Computed values

formula, symmetry, system, experiment, functional, remark, result
AgFSSr, P4/nmm, -, -, BLYP, -, hole effective mass m_h* harmonically averaged over directions 0.827 m₀
GeSiTiZr, Pm, -, -, MACE-MPA-0 (machine-learned potential), -, formation energy -0.7 eV atom⁻¹
BaSi2, P4332, -, "BaSi2 (Pnma): bulk modulus 27.94 GPa (powder, high-pressure X-ray diffraction)", DFT (PBE), -, compression modulus 53 GPa
CdO2Zn, P3m1, -, -, SevenNet-0 (machine-learned potential), -, Voigt–Reuss–Hill shear modulus 25.33 GPa; VRH Young's modulus 70.42 GPa; energy relative to the R3m phase -3.04 meV per atom; ν_VRH 0.390; aggregate compressional wave velocity V_P 4.852 km/s; aggregate shear-wave velocity V_S 2.062 km/s
LuO2Tl, R-3m, -, -, DFT (PBE), without LO-TO splitting, top zone-centre optical mode 461 1/cm
SbScSe2Te, -, atomically thin sheet, -, DFT (PBEsol), without LO-TO splitting, top zone-centre optical mode 261 1/cm
LuO3Y, R32, -, -, DFT (PBEsol), -, compression modulus 154 GPa
CoLa2O6Sn, Fm-3m, -, -, DFT (PBE), "doubtful: the run may have ended in a false, metastable or unconverged electronic or spin state", lattice constant a 8.054 angstrom; ρ 7.010 g/cc; mean nearest-neighbor separation 2.172 angstrom; d_min(Co–first shell) 2.000 angstrom; longest Co bond length in the first coordination shell 2.000 angstrom
NbSe2SnTe2, P2/m, biaxially strained by -3% in the (001) plane, -, PBE+D3(BJ), -, "DOS within ~0.2 eV of E_F 0.424 states/eV per atom; strain energy per atom 13.31 meV per atom; average in-plane normal stress (+ tensile, − compressive) -2.746 GPa"
GdRu2Si2, I4/mmm, -, -, DFT (r2SCAN), -, average volume per atom 17 A^3/atom
Fe2P-type BaCl2, -, -, -, LDA+SOC, -, calculated electronic band gap 4.2 eV
SSeZn2, P3m1, "uniaxial [0001] strain of +1%, laterally clamped", -, DFT (PBEsol), -, effective mass of electrons 0.13 m₀